Simulation summary

1. CaLu2TiP4 (space group P2/m): DFT (r2SCAN) volume 20.2 Å³ per atom
2. Sb$_{2}$AsTe (space group C2/m, No. 12): PBEsol+SOC (remark: doubtful: it includes the strain energy of another functional's geometry) energy relative to the R-3m order 30.68 meV/atom
3. Li$_{3}$CeSb$_{2}$ (space group P-3m1, No. 164): WC largest spin moment on one atom 0.804 μB
4. PdAu$_{5}$Cu$_{4}$ (space group Cmmm, No. 65): DFT (r2SCAN) volume 14.9 Å³ per atom
5. TiTaMo$_{4}$ (space group Cmmm, No. 65): SCAN density of states within about 0.2 eV of the Fermi level 0.564 states/eV per atom
6. ordered Fe$_{3}$Sn$_{0.5}$Si$_{0.5}$ (space group P4/mmm, No. 123): DFT (PBEsol) magnetic moment 1.39 μB per atom
7. Ti2NbMo5 (space group P42/mmc): PET-OMAD-S (machine-learned potential) transverse speed of sound in a polycrystal 2.272 km/s, elastic Debye temperature 306.6 K
8. HfTa$_{2}$VS$_{8}$ (space group P2/m, No. 10): rVV10 volume 20.3 Å³ per atom
9. Ta5VRhNi (space group P1), P1 order with 50% unlike pairs: HISS (remark: doubtful: it includes the strain energy of another functional's geometry) energy relative to the Pmm2 order 0.870 meV/atom
10. Ca2NiO3F (space group P4/nmm): DFT (PBEsol) magnetic moment 0.14 μB per atom
11. Mo$_{2}$NiCo (space group P4/mmm, No. 123): RPA@r2SCAN (remark: doubtful) formation energy 0.06 eV per atom
12. TiRu$_{2}$Al$_{5}$ (space group Pmmm, No. 47): DFT (r2SCAN) density of states within about 0.2 eV of the Fermi level 0.298 states/eV per atom
13. NbZrPt2S8 (space group C2/m): hybrid DFT (HSE06) (remark: doubtful: it includes the strain energy of another functional's geometry) formation energy -0.91 eV per atom
14. Cu2NiAl3 (space group P4/mmm): optPBE-vdW elastic constant C33 144.5 GPa, elastic constant C44 91.56 GPa, Poisson's ratio (Hill average) 0.369, longitudinal speed of sound in a polycrystal 5.457 km/s, transverse speed of sound in a polycrystal 2.483 km/s, elastic Debye temperature 354.3 K
15. Cs$_{2}$MoCl$_{4}$IBr (space group I4mm, No. 107): DFT (PBEsol) volume 32.0 Å³ per atom
16. A15 V$_{3}$Ge: MACE-MPA-0 (machine-learned potential) volume 13.1 Å³ per atom; vs experiment: volume = 13.48 Å³/atom (diffraction)
17. CoCu$_{6}$ (space group Fmmm, No. 69): DFT (PBEsol) computed band gap 0.00 eV
18. Ga$_{4}$AlAs$_{3}$Sb$_{2}$ (space group Imm2, No. 44), P = 2 GPa: hybrid DFT (HSE06) computed smallest direct gap 1.135 eV
19. V$_{2}$SnPt$_{2}$Se$_{10}$ (space group Cm, No. 8): rVV10 formation energy -0.43 eV per atom
20. Mg$_{3}$Y$_{3}$Hg$_{3}$TlIn$_{2}$ (space group Imm2, No. 44), [010]–[001] shear strain: +1.5%: DFT (r2SCAN) mean distance to the nearest neighbour 3.092 Å, shortest distance from Mg to its first shell of neighbours 3.051 Å, longest distance from Mg to its first shell of neighbours 3.213 Å
21. SnGe$_{5}$Se$_{5}$Te (space group P2/m, No. 10), P = 3 GPa: SCAN+rVV10 reflectance at 589 nm 76.59 %, refractive index at 589 nm 3.877, extinction coefficient at 589 nm 6.517, refractive index at 193 nm 0.967, extinction coefficient at 193 nm 1.339
22. GdAuOSe (space group P4/nmm, No. 129): WC electron effective mass 0.12 electron masses
23. C10H10Br2CdN6O2 (space group P-1): DD-r2SCANH computed smallest direct gap 4.849 eV
24. Mg$_{6}$ZnAl (space group Cmmm, No. 65), Cmmm ordering: DFT (PBEsol) formation energy 0.00 eV per atom